- Rb2MoO2S2 [C2/c]: HSE06 atomic volume 27 Å³/atom
- OsRuAs4 [P2/m]: GGA-PBEsol atomic volume 17 Å³/atom
- YMgLa2 [Fm-3m]: GGA-PBEsol atomic volume 31 Å³/atom
- ordered Mo0.5W0.5Ge2 [Cmmm], 6 GPa: HSE06 atomic volume 14 Å³/atom
- IrB4 [R-3m]: HSE06 atomic volume 8 Å³/atom
- MoSi2-type Ti2Pd [I4/mmm], -1.5% biaxial strain parallel to (110): GGA-PBEsol atomic volume 15 Å³/atom; vs lab value: unstrained Ti2Pd (I4/mmm): volume 16.00 Å³/atom (diffraction)
- silicon(IV) selenide [I-42d]: HSE06+D3(BJ) atomic volume 24 Å³/atom; vs lab value: SiSe2 (Ibam): volume 28.28 Å³/atom (diffraction)
- BaMgGa3 [F222]: GGA-PBEsol (remark: doubtful: it relaxed to a cell whose proportions differ from the given one's by over 8%) atomic volume 23 Å³/atom
- Cd3Ga2 [P-3m1]: PET-OMat-S (machine-learned potential) atomic volume 24 Å³/atom
- AgHg2BTe4 [I-4]: GGA-PBEsol atomic volume 29 Å³/atom
- NbV2SiC4 [P3m1]: HSE06 atomic volume 12 Å³/atom
- Ba2As [I4/mmm]: LDA atomic volume 34 Å³/atom; vs lab value: volume 38.07 Å³/atom (diffraction)